At the EAM (force field) level, TaPt₂Ni in I4/mmm (+3% uniaxial strain parallel to [001]) (remark: doubtful: it relaxed to a cell whose proportions differ from the given one's by over 8%) shows a volume of 14.6 Å³/atom.
According to SevenNet-0 (machine-learned potential), Co₅NiCu₄ in P3m1 has a volume of 11.3 Å³/atom.
According to PET-OMat-S (machine-learned potential), Nb₂Pt₇ in C2/m has a volume of 16.6 Å³/atom.
According to GGA-PBEsol, CoPtCuAl₅ in P4mm has a volume of 13.7 Å³/atom.
At the EAM (force field) level, Pd₆AuCu in P4/mmm (+1.2% uniaxial strain parallel to [001]) shows a volume of 14.7 Å³/atom.
According to r²SCAN, KYIn₂Cl₆ in R3 (R3 site ordering, fraction of unlike pairs = 60%) has a volume of 33.2 Å³/atom.
In experiments on C10H8N2S2 (P21/c) at ambient pressure, the volume is 10.94 Å³/atom (153 K, diffraction). At the r²SCAN+D3(BJ) level, C₁₀H₈N₂S₂ in P2₁/c (at p = 3 GPa) shows a volume of 9.1 Å³/atom.
According to HSE, CaCuO2 in Cmmm (-1.5% biaxial strain in the (010) plane) has a volume of 11.5 Å³/atom.